Computed values

- tantalum zirconium titanium oxide TaZrTi$_{2}$O$_{8}$ [Cmm2]: DFT-PBEsol magnetization M 0.08 μ_B/atom
- barium manganese oxide BaMnO$_{3}$ [R3m], +1.5% (0001) biaxial strain: DFT-PBEsol magnetization M 0.20 μ_B/atom
- PdPtNi2 [Pmm2], on the lattice of FePtNi2: DFT-PBE magnetization M 0.55 μ_B/atom
- FeTaO$_{2}$S$_{2}$ [P2/m]: DFT-PBEsol magnetization M 0.00 μ_B/atom
- siderite (FeCO$_{3}$) [R$\bar{3}$c], -2% (11$\bar{2}$0) biaxial strain: DFT (r2SCAN) magnetization M 0.80 μ_B/atom
- RbVO2 [P4/mmm], on the lattice of KVO2: DFT-PBEsol magnetization M 0.50 μ_B/atom
- bismuth aluminum iron oxide Bi$_{2}$AlFeO$_{6}$ [R3], -3% uniaxial deformation along [0001]: DFT-PBEsol (remark: not the ground state) magnetization M 0.50 μ_B/atom
- hafnium cobalt nickel silicide HfCoNiSi$_{2}$ [I$\bar{4}$m2]: DFT-PBEsol magnetization M 0.09 μ_B/atom
- LiVNBr [P$\bar{6}$m2], at 2 gigapascals: DFT (LDA) magnetization M 0.09 μ_B/atom
- Ta3CrN4 [C2/m], at 10 GPa: DFT-PBEsol magnetization M 0.00 μ_B/atom
- B20 MnSi [P213]: DFT-PBE magnetization M 0.49 μ_B/atom [experiment: saturation moment per atom 0.2 μB (cubic B20, single crystal, SQUID magnetometry)]
- thallium manganese oxide Tl$_{4}$MnO$_{4}$ [P$\bar{1}$]: PBE+U magnetization M 0.00 μ_B/atom
- zirconium vanadium oxide ZrVO$_{4}$ [Pmc2$_{1}$], keeping the TiVO$_{4}$ lattice: DFT-PBEsol magnetization M 0.17 μ_B/atom
- FeNi intermetallic [Pm$\bar{3}$m]: revTPSS magnetization M 1.76 μ_B/atom [experiment: Fe0.5Ni0.5 (alloy, Fm-3m): saturation moment per atom 1.69 μB (experimental value quoted from Swartzendruber et al.)]
- barium cobalt aluminum fluoride BaCoAlF$_{7}$ [C2/c]: DFT (r2SCAN) magnetization M 0.30 μ_B/atom
- cobalt germanide Co$_{3}$Ge$_{2}$ [P$\bar{6}$m2]: DFT-PBEsol magnetization M 0.37 μ_B/atom
- CsCrSiO$_{4}$ [Pnma]: DFT (r2SCAN) magnetization M 0.43 μ_B/atom
- VNbO4 [P21]: DFT (LDA) magnetization M 0.33 μ_B/atom
- manganese telluride MnTe [P6$_{3}$/mmc], at 6 gigapascals: DFT-PBEsol magnetization M 0.00 μ_B/atom
- Fe$_{5}$Co$_{3}$Ni$_{2}$ intermetallic [Cmmm], +2% (001) biaxial strain: DFT-PBEsol magnetization M 1.87 μ_B/atom
- LaNi$_{4}$Cu intermetallic [P$\bar{6}$m2], +1% uniaxial deformation along [0001]: DFT-PBEsol (remark: doubtful) magnetization M 0.08 μ_B/atom
- Fe4AsPCl2 [P4mm], spins ferromagnetic: DFT (r2SCAN) magnetization M 1.29 μ_B/atom
- La2FeAlO6 [P4/mmm], at 5 GPa: DFT (r2SCAN) (remark: doubtful) magnetization M 0.24 μ_B/atom
- Lu$_{12}$Ni$_{6}$In intermetallic [Im$\bar{3}$]: DFT-PBE magnetization M 0.00 μ_B/atom
- orthorhombic potassium titanium vanadium fluoride (KTi2VF10) [Fdd2]: DFT (r2SCAN) magnetization M 0.28 μ_B/atom
- europium palladium silicide EuPd$_{2}$Si$_{2}$ [I4/mmm]: DFT-PBEsol magnetization M 1.36 μ_B/atom
- tetragonal perovskite PbVO$_{3}$: r2SCAN+rVV10 magnetization M 0.20 μ_B/atom
- Fe$_{3}$TeO$_{6}$ [R3], +0.75% uniaxial deformation along [0001]: DFT-PBE magnetization M 0.42 μ_B/atom
- zirconium vanadium nitride ZrVN$_{2}$ [P4/mmm]: DFT-PBE magnetization M 0.28 μ_B/atom
- Nd$_{2}$O$_{2}$Se [P$\bar{3}$m1]: PBE+D3(BJ)+U (remark: not the ground state) magnetization M 1.20 μ_B/atom
- MnFe$_{4}$Co$_{3}$ intermetallic [Pm], under uniaxial strain of -1.5% in the [001] direction, other dimensions fixed: DFT (LDA) magnetization M 2.02 μ_B/atom
- Mg2Dy [P63/mmc]: DFT-PBEsol magnetization M 1.58 μ_B/atom